Calculated properties

compound; space group; system; experiment; method; remark; result
ordered In0.5Al1.5O3; No. 8; -; -; PBEsol; -; atomic volume 10.6 Å³ per atom
WSeTe; No. 62; -; -; rev-vdW-DF2; -; calculated energy band gap 0.92 eV
NiO2; R-3m; started as C2/m; -; PBE+D3(BJ); -; calculated energy band gap 0.84 eV
Sc2CoMoO6; No. 12; -; -; SevenNet-l3i5 (machine-learned potential); -; incompressibility 76 GPa
Sn; P63/mmc; -; Sn (I41/amd): volume = 27.06 Å³/atom (298 K, diffraction); PBEsol; -; atomic volume 34.8 Å³ per atom
ordered InSbS0.5Te2.5; -; 2D sheet; -; optB88-vdW; -; calculated energy band gap 0.52 eV
ordered ZnS0.75Se0.25; No. 156; -; -; PBE+D3(BJ); without LO-TO splitting; maximum zone-center phonon frequency (no LO-TO splitting) 361 cm⁻¹
InGaSb2; P3m1; -1.2% biaxial strain in the (10-10) plane; -; MACE-MPA-0 (machine-learned potential); -; "E_strain 2.434 meV per atom; half-trace of the in-plane stress tensor (compression negative) -0.996 GPa"
SnPb5Ge6; No. 115; -; -; r2SCAN; -; enthalpy of formation 0.22 eV atom⁻¹
CdSi2; No. 166; -; -; LDA; -; atomic volume 18.8 Å³ per atom
SiGe2C; No. 115; -; -; SCAN; -; calculated energy band gap 0.00 eV
MnFe2; Fmmm; -1.5% biaxial strain in the (001) plane; -; PBEsol; -; "longest Mn–neighbour distance in the first coordination sphere 2.417 angstrom; lattice strain Δd/d0 of the (001) planes 1.039 %"
ordered InAs0.25Sb0.75; No. 156; -; -; PBE; -; "crystallographic density Dx 5.371 g/cm^3; average distance from each atom to its closest neighbor 2.798 angstrom; a-axis lattice constant 4.605 angstrom; cell parameter along the c axis 15.14 angstrom; average nearest-neighbor distance at the 4-coordinate In site 2.828 angstrom"
ordered TiW0.5Mo0.5C2; No. 12; -; -; r2SCAN; -; "a-axis lattice constant 10.23 angstrom; cell length b 3.059 angstrom; cell parameter along the c axis 5.302 angstrom; crystallographic density Dx 8.602 g/cm^3; average distance from each atom to its closest neighbor 2.164 angstrom; ∠(a, c) of the conventional cell 99.93 deg"
TmFe12C6; No. 166; -; -; PBE; -; "a-axis lattice constant 9.133 angstrom; cell parameter along the c axis 7.414 angstrom"
Y5Sb3; No. 193; -; -; PBEsol; -; near-Fermi-level density of states (DOS, window half-width ≈ 0.4 eV) 0.763 states/eV per atom
VZrS2Se2; No. 164; (0001) biaxial strain, ε∥ = +3%, ε⊥ = 0; -; PBE+D3(BJ); -; magnetization M 0.19 μ_B/atom
antiperovskite MgCNi3; -; [001] axis strained by +1.6%, remaining dimensions unchanged; unstrained MgCNi3 (Pm-3m): band gap = 0 eV (a metal, no gap); LAK; -; calculated energy band gap 0.00 eV
zincblende aluminum arsenide; No. 216; under biaxial strain of +0.75% in the (001) plane; -; GFN1-xTB (tight binding); -; "E_strain 0.519 meV per atom; half-trace of the in-plane stress tensor (compression negative) 0.532 GPa"
ordered CdS0.25Se0.75; No. 8; uniaxial strain ∥ [010]: +3%; -; AM05; -; atomic volume 27.9 Å³ per atom
Sc6Fe2Sn; No. 71; -; -; PBE; -; atomic volume 20.5 Å³ per atom
CdZn3O4; Cm; +2% uniaxial strain along [100]; -; PBE; -; "a-axis lattice constant 12.63 angstrom; cell length b 3.344 angstrom; cell parameter along the c axis 5.862 angstrom; crystallographic density Dx 5.706 g/cm^3; average distance from each atom to its closest neighbor 2.030 angstrom; distance from zinc to the closest atom in its first coordination shell 1.984 angstrom"
Se5S; No. 1; uniaxial strain ∥ [001]: +1%; -; r²SCAN+D3(BJ); -; atomic volume 26.8 Å³ per atom
ordered In0.5Al0.5N; No. 156; -; -; LDA; -; lowest ω_opt(Γ) (< 0 if imaginary) 144.6 cm⁻¹